Q: What does HSE06+D3 give for C26H34N4 in No. 2?
A: The lattice constant a is 5.226 Å, the length of lattice vector b is 8.185 Å, the lattice parameter c is 12.24 Å, the mass density is 1.297 g/cm3, the mean nearest-neighbour distance is 1.143 Å and the minimum first-shell distance around H is 1.079 Å.

Task: estimate the r2SCAN result for HfZn3Ga3 in No. 166 (-1% (0001) biaxial strain).
Answer: lattice constant a 5.448 Å, lattice parameter c 14.24 Å, mass density 7.943 g/cm3, mean nearest-neighbour distance 2.724 Å, minimum first-shell distance around Hf 2.724 Å and longest Hf bond length in the first coordination shell 2.848 Å

Task: estimate the rev-vdW-DF2 result for VHfNbS6 in R3.
Answer: lattice constant a 5.915 Å, lattice parameter c 17.28 Å, mass density 4.899 g/cm3 and mean nearest-neighbour distance 2.430 Å

Q: What does r2SCAN give for ZnPbTi4N2 in P-6m2 (-0.8% biaxial strain in the (0001) plane)?
A: The lattice constant a is 3.074 Å, the lattice parameter c is 13.59 Å, the mass density is 7.344 g/cm3, the mean nearest-neighbour distance is 2.290 Å, the minimum first-shell distance around Ti is 2.079 Å and the longest Ti bond length in the first coordination shell is 2.103 Å.

Task: estimate the r2SCAN+D3(BJ) result for C10H4Bi2S2 in No. 14.
Answer: lattice constant a 3.530 Å, length of lattice vector b 8.968 Å, lattice parameter c 16.29 Å, mass density 3.945 g/cm3, mean nearest-neighbour distance 1.383 Å and ∠(a, c) of the conventional cell 98.13 degrees

Q: What does r2SCAN+D3(BJ) give for ordered TiTaSe3.5Te0.5 in No. 6 (-3% (001) biaxial strain)?
A: The lattice constant a is 5.943 Å, the length of lattice vector b is 3.421 Å, the lattice parameter c is 12.79 Å, the mass density is 7.263 g/cm3, the mean nearest-neighbour distance is 2.560 Å and the minimum first-shell distance around Ta is 2.573 Å.

Q: What does HSE06 give for ReO3-type tungstic oxide (under an applied pressure of 10 GPa)?
A: The lattice constant a is 3.746 Å, the mass density is 7.321 g/cm3, the mean nearest-neighbour distance is 1.873 Å, the minimum first-shell distance around W is 1.873 Å, the longest W bond length in the first coordination shell is 1.873 Å and the dilatation ΔV/V is -3.403 %.
Measurements on WO3 (Pm-3m) at ambient pressure find a = 3.772 Å (powder). Measurements on WO3 (monoclinic, P21/c) at ambient pressure find a density of 7.2 g/cm³.

Task: estimate the HSE06 result for polar orthorhombic hafnium dioxide in No. 29 (ε_[001] = -0.75%, uniaxial).
Answer: lattice constant a 5.252 Å, length of lattice vector b 5.043 Å, lattice parameter c 5.024 Å, mass density 10.51 g/cm3, mean nearest-neighbour distance 2.061 Å and minimum first-shell distance around O 2.034 Å
In the lab, unstrained HfO2 (phase not stated) shows a density of 10.2 g/cm³.

Task: estimate the r2SCAN result for Ga3AlSb4 in Amm2.
Answer: lattice constant a 4.351 Å, length of lattice vector b 8.696 Å, lattice parameter c 12.28 Å, mass density 5.168 g/cm3 and mean nearest-neighbour distance 2.659 Å

Q: What does r2SCAN give for Pd7Sn in No. 225?
A: The lattice constant a is 7.919 Å, the mass density is 11.55 g/cm3 and the mean nearest-neighbour distance is 2.800 Å.

Q: What does r2SCAN give for PdSn4 in Ccce (+3% uniaxial strain along [100])?
A: The lattice constant a is 6.678 Å, the length of lattice vector b is 11.61 Å, the lattice parameter c is 6.310 Å, the mass density is 7.896 g/cm3, the mean nearest-neighbour distance is 2.819 Å and the minimum first-shell distance around Pd is 2.819 Å.
When PdSn4 (Ccce) is measured, a = 6.441 Å (298 K, Bond X-ray diffractometry, on the paper's own axes).

Q: What does r2SCAN give for Cs2AuSb in No. 63?
A: The lattice constant a is 11.73 Å, the length of lattice vector b is 7.988 Å, the lattice parameter c is 7.291 Å, the mass density is 5.684 g/cm3 and the mean nearest-neighbour distance is 3.176 Å.